First-principles data

[SevenNet-l3i5 (machine-learned potential)] BaCaZrNbO6 in F-43m: mean atomic volume = 14.4 A^3/atom
[PET-OMat-S (machine-learned potential)] Lu3NTe3 in P-62m, No. 189: mean atomic volume = 27.0 A^3/atom
[PBEsol] RuNiGe2 in Pmn2_1, No. 31, at 15 GPa: mean atomic volume = 13.0 A^3/atom
[r2SCAN] 2H-AlN, +3.6% biaxial strain in the (0001) plane: mean atomic volume = 10.9 A^3/atom [observed: unstrained AlN (P63mc): volume = 10.43 Å³/atom (diffraction)]